compound & symmetry & system & theory & remark & computed minimum direct band gap [eV] & experimental value \\
\hline
2-MnP4 & P-1 & - & HSE06+D3 & - & 1.78 & MnP4 (monoclinic 8-layer (8L), C2/c): band gap = 0.28 eV (single crystal, thermal gap, twice the resistivity activation energy, resistivity vs temperature) \\
antifluorite K2Se & Fm-3m & on the r2SCAN+rVV10 structure & an optimally tuned hybrid with spin-orbit coupling & - & 4.57 & - \\
Tl3TaS4 & I-43m & on the r2SCAN+rVV10 structure & HISS & - & 3.48 & optical gap = 2.6 eV (optical transmittance edge) \\
rhombohedral bismuth triiodide & - & - & OFR2 & - & 2.58 & smallest direct gap = 1.96 eV (single crystal, spectroscopic ellipsometry) \\
CuHg(SeO3)2 & P21/c & structure relaxed at the r²SCAN level & LAK & - & 2.08 & - \\
Er3Al5O12 & Ia-3d & - & rev-vdW-DF2 & 4f levels left out & 4.74 & - \\
RbY(TeO3)2 & Pnma & structure relaxed at the r²SCAN level & DD-RSH-CAM with spin-orbit coupling & - & 5.76 & - \\
TlHgCl3 & Pnma & - & HSE06+D3 & D3 may have made this false & 3.76 & band gap = 2.74 eV (single crystal, 292 K, optical absorption edge) \\
In4(P2S6)3 & P21/c & using the r2SCAN-rVV10 relaxed structure & r2SCAN0 & - & 3.58 & - \\
K3CdB5O10 & P21/c & structure relaxed at the r²SCAN level & G0W0 from HSE06 & - & 7.63 & - \\
VMoO5 & P4/n & on the r2SCAN+U+rVV10 structure & r2SCAN0 & - & 4.48 & band gap = 1.6 eV (photoacoustic spectroscopy) \\
orthopyroxene-type manganese metagermanate & - & - & B3LYP & - & 3.05 & - \\